CsSrBr3 (P4/mbm); HSE06; V/N 41.8 Å^3/atom
Pd5AuSn3 (P63/mcm), P = 7.5 GPa; PBEsol; V/N 16.1 Å^3/atom
La2FeCoO6 (R-3); PBEsol; V/N 11.2 Å^3/atom
zincblende HgSe (F-43m); PET-MAD-S 1.6 (machine-learned potential); V/N 29.8 Å^3/atom; vs measured: volume 27.98 Å³/atom (diffraction)
NdScSb (I4/mmm); PET-OMat-S (machine-learned potential); V/N 27.6 Å^3/atom
Al6As5Sb (Pm); PBEsol; V/N 23.9 Å^3/atom
Cu2CaSiTe4 (I-42m); PBEsol; V/N 28.8 Å^3/atom
LaCsSeTe (R3m); r2SCAN; V/N 40.0 Å^3/atom
Ti5Mo4Ni (P4/mmm); EAM (force field); V/N 16.0 Å^3/atom
ordered NiVSi1.5Ge0.5 (P4mm); AM05; V/N 12.1 Å^3/atom
Ba2ZnO3 (P-3m1); LDA; V/N 16.0 Å^3/atom; vs measured: Ba2ZnO3 (C2/c): volume 17.36 Å³/atom (diffraction)
Ag2InO4 (I41/a); r2SCAN; V/N 12.0 Å^3/atom
CH4N2Se (Pmc21); r2SCAN+D3(BJ); V/N 11.6 Å^3/atom
PbTi2SnO6 (Amm2), -0.5% uniaxial strain along [100]; SevenNet-l3i5 (machine-learned potential); V/N 14.3 Å^3/atom
V3Mo4 (I4/mmm); PET-OMAD-S (machine-learned potential); V/N 14.2 Å^3/atom
Pd2Pt13 (P-1); r2SCAN; V/N 15.2 Å^3/atom
Na2ScTiO4 (P2/m); r2SCAN; V/N 11.2 Å^3/atom
KSbF6 (Fm-3m); LDA; V/N 21.1 Å^3/atom
SrCd2YTe4 (Imma), ordered, space group Imma, 62% unlike pairs; MACE-MPA-0 (machine-learned potential); V/N 32.0 Å^3/atom
cubic TiS2 (Fd-3m), (110) biaxial strain, ε = -1%; r2SCAN-L; V/N 19.2 Å^3/atom; vs measured: unstrained TiS2 (C2/m): volume 39.12 Å³/atom (diffraction)
Ca (I4/mmm); PBEsol; V/N 40.4 Å^3/atom; vs measured: Ca (Fm-3m): volume 43.93 Å³/atom (298 K, diffraction)
Sn2Ge (Fm-3m); rMS-RPBEl; V/N 27.5 Å^3/atom
rocksalt AlN; SCAN+rVV10; V/N 8.1 Å^3/atom; vs measured: AlN (P63mc): volume 10.43 Å³/atom (diffraction)
ordered Mg0.25Cd0.75S0.75Se0.25 (Pmmm), (100) biaxial strain, ε = +0.75%; BEEF-vdW; V/N 21.5 Å^3/atom
Cs2SF2Br4 (I4/mmm); r2SCAN; V/N 32.3 Å^3/atom
B8P6SbAs (Amm2); r2SCAN; V/N 12.6 Å^3/atom
MnFe5GeGa (Amm2), +1% uniaxial strain parallel to [010]; PBEsol; V/N 11.5 Å^3/atom
Cu4Al (P213), (110) biaxial strain, ε = +2%; EAM (force field); V/N 13.3 Å^3/atom
MgCu2TiO4 (I-4); MACE-MPA-0 (machine-learned potential); V/N 12.6 Å^3/atom
C23H11F5Te2S2 (P-1); LDA; V/N 11.3 Å^3/atom
U2TlSe6 (Immm), +1.2% biaxial strain in the (001) plane; r2SCAN; V/N 28.1 Å^3/atom; vs measured: unstrained U2TlSe6 (Immm): volume 26.97 Å³/atom (100 K, diffraction)
ordered MgSn0.5Si0.5N2 (I-42m); TPSS; V/N 12.3 Å^3/atom